* rhombohedral ZrTaC2 (11-20) (space group #166), film 8.0 angstroms in thickness: DFT (PBE) vacuum work function 3.61 eV
* fluorite-type CoSi2 (110), film 5.6 angstroms in thickness: DFT (PBEsol) vacuum work function 4.95 eV; vs lab value: CoSi2 (Fm-3m): work function = 4.4 eV (approximate mid-value of reported values)
* monoclinic ordered NiGe0.5Si0.5 (010) (space group #11), film 5.0 angstroms in thickness: PW91 vacuum work function 4.60 eV
* ZrVS4, sheet: r2SCAN+rVV10 vacuum work function 6.17 eV
* AlSb, (110) film, around 8 angstroms thick, outermost antimony swapped out for bismuth: PBEsol+D3(BJ) vacuum work function 4.51 eV
* GeSb2SeTe3, Cl replacing Te (Cl(Te)) (next to 3 Sb) in a sheet, on 1 of 12 sublattice sites: DFT (PBEsol) (remark: doubtful) vacuum work function 4.60 eV
* HfSnSe4, In substituting for Sn in a sheet, 25% In: rSCAN vacuum work function 6.28 eV
* tetragonal Ni2B (100) (space group #140), film 9.8 angstroms in thickness: DFT (PBEsol) vacuum work function 4.51 eV
* rhombohedral TiWCP (11-20) (space group #160), film 7.8 angstroms in thickness: DFT (PBEsol) vacuum work function 4.39 eV
* C40 NbSi2 (0001), film 10.9 angstroms in thickness: DFT (PBEsol) vacuum work function 4.13 eV; vs lab value: NbSi2 (P6222): work function = 4.2 eV
* rock-salt InP (110), film 7.7 angstroms in thickness: rev-vdW-DF2 vacuum work function 4.95 eV; vs lab value: InP (F-43m): work function = 4.65 eV ((110) face)
* orthorhombic ordered W0.25Mo0.75C (100) (space group #44), film 7.2 angstroms in thickness: DFT (PBEsol) vacuum work function 4.43 eV
* monoclinic CoNiB2 (100) (space group #12), film 3.6 angstroms in thickness: PW91 vacuum work function 4.65 eV
* CdSiSeTe2 (space group R3m), sheet, 2 layers: optB88-vdW (remark: doubtful) vacuum work function 4.73 eV
* tetragonal CoPdGeSi (110) (space group #99), film 4.6 angstroms in thickness: DFT-LDA vacuum work function 5.00 eV
* orthorhombic NiGe (010) (space group #59), film 10.1 angstroms in thickness: r2SCAN meta-GGA vacuum work function 4.67 eV
* InAlSTe2, I substituting for Te (6-fold site) in a sheet, 7.14% I: DFT (PBEsol) (remark: doubtful) vacuum work function 5.38 eV
* hexagonal NbCrGe (10-10) (space group #189), film 5.8 angstroms in thickness: revPBE (remark: doubtful) vacuum work function 3.91 eV
* Al2Cu (space group C2/m), (100) surface, 13.4 Å film: r2SCAN meta-GGA vacuum work function 4.30 eV
* monoclinic HfTaSe4 (space group #10), sheet, 1-layer: DFT-LDA vacuum work function 5.16 eV
* tetragonal Pt2Si (100), film 9.9 angstroms in thickness: DFT (PBE) vacuum work function 5.20 eV; vs lab value: Pt2Si (I4/mmm): work function = 5.17 eV (photoemission in ultrahigh vacuum)
* RuNiGe2 (space group P21), (001) surface, 9.5 Å film: DFT (PBEsol) vacuum work function 4.57 eV
* trigonal HfZrNbN3 (11-20) (space group #156), film 6.4 angstroms in thickness: DFT (PBE) vacuum work function 3.14 eV
* WMo2CrN4 (space group P-3m1), (11-20) surface, 4.2 Å film: r2SCAN meta-GGA (remark: doubtful) vacuum work function 4.09 eV
* SbTaSe4, sheet: DFT (PBE) vacuum work function 5.47 eV
* trigonal SnSTe (space group #156), sheet, 1-layer: r2SCAN+rVV10 (remark: doubtful) vacuum work function 5.00 eV
* MnCoPtNi, (110) film, about 8 Å thick (on the ordered crystal's own axes): AM05 vacuum work function 4.70 eV
* YS, (001) film, ~11 Å thick: r2SCAN meta-GGA vacuum work function 2.23 eV
* orthorhombic TaW2 (001) (space group #69), film 6.8 angstroms in thickness: DFT (PBEsol) vacuum work function 4.96 eV
* B2 CoAl (110) (space group #221), film 12.1 angstroms in thickness: DFT (PBE) vacuum work function 4.85 eV
* monoclinic HfTiS2Se2 (space group #6), sheet, 1-layer: DFT-LDA vacuum work function 5.64 eV
* TiAl (space group P-6m2), (11-20) surface, 5.7 Å film: DFT (PBE) vacuum work function 3.32 eV